GGA-PBEsol run on tetragonal Pt2MgGa (P4/mmm) finished: C33 = 214.8 GPa, C44 = 74.20 GPa, ν (Hill average) = 0.337, polycrystalline longitudinal sound velocity = 4.225 km/s, S-wave velocity of the polycrystalline material = 2.096 km/s, Debye temperature from elastic wave velocities = 283.9 K
SevenNet-l3i5 (machine-learned potential) run on rhombohedral CaZnPH (R-3m) finished: C44 = 33.27 GPa, ν (Hill average) = 0.246, polycrystalline longitudinal sound velocity = 5.712 km/s, S-wave velocity of the polycrystalline material = 3.316 km/s, Debye temperature from elastic wave velocities = 425.6 K
r2SCAN+D3(BJ) run on CsAlBiH (P3m1) finished: calculated band gap = 1.01 eV
GGA-PBEsol run on orthorhombic Pd2Cd5Ag (Cmmm) finished: wavenumber of the lowest-lying optical phonon at the Brillouin zone centre (negative if imaginary) = 40.05 cm⁻¹
HSE run on tetragonal Sr2Co2GaGe (P4mm), at the lattice parameters of Sr2Ir2GaGe (remark: doubtful: the cells may be in different spin or electronic states, so their differences needn't come from the stated change; without LO-TO splitting) finished: highest phonon wavenumber at q = 0 (without LO–TO splitting) = 252 cm⁻¹
HSE run on orthorhombic In6PSb5 (C222), pressurized to 1.5 GPa finished: calculated band gap = 0.52 eV
GGA-PBEsol run on tetragonal Cu2CdSiSe4 (I-42m) finished: C13 = 58.63 GPa, C33 = 85.84 GPa, C44 = 35.01 GPa, ν (Hill average) = 0.337, polycrystalline longitudinal sound velocity = 4.341 km/s, S-wave velocity of the polycrystalline material = 2.153 km/s
SevenNet-0 (machine-learned potential) run on VCo3Al2 (P4/mmm) finished: VRH shear modulus G = 59.16 GPa, Hill-averaged Young's modulus = 161.0 GPa, C11 = 219.3 GPa, C12 = 179.7 GPa, C13 = 171.3 GPa, C33 = 255.7 GPa
GGA-PBEsol run on tetragonal BSi2P (I-42d) (remark: without LO-TO splitting) finished: highest phonon wavenumber at q = 0 (without LO–TO splitting) = 764 cm⁻¹
PET-OMat-S (machine-learned potential) run on orthorhombic CrPt2 (Immm) (remark: not the ground state) finished: wavenumber of the lowest-lying optical phonon at the Brillouin zone centre (negative if imaginary) = 97.41 cm⁻¹
MACE-MPA-0 (machine-learned potential) run on tetragonal AuCu5Al2 (I4/mmm) finished: bulk modulus B0 = 136 GPa
GW (G0W0 from r2SCAN) run on tetragonal MgZnCdBeSe4 (I-4) finished: calculated band gap = 3.26 eV
GGA-PBEsol run on rhombohedral Rh2Cu3 (R-3m) finished: atomic volume = 13.2 A^3/atom
PET-MAD-S 1.6 (machine-learned potential) run on cubic Mg2Si (Fm-3m), uniaxial strain ∥ [001]: -2.4% finished: atomic volume = 20.8 A^3/atom; vs experiment: unstrained Mg2Si (Fm-3m): volume 21.22 Å³/atom (diffraction)
GGA-PBEsol run on rhombohedral Ga2SeS (R3m) finished: theoretical density = 5.369 g/cc, mean nearest-neighbor separation = 2.613 Å, cell length a = 3.650 Å, lattice parameter c = 20.14 Å, ⟨dNN⟩ (Ga site, 6-fold coordination) = 2.700 Å
r²SCAN run on trigonal Pt3Cu2 (P-3m1) finished: theoretical density = 16.91 g/cc, mean nearest-neighbor separation = 2.639 Å, cell length a = 2.709 Å, lattice parameter c = 11.01 Å, ⟨dNN⟩ (Cu site, 12-fold coordination) = 2.676 Å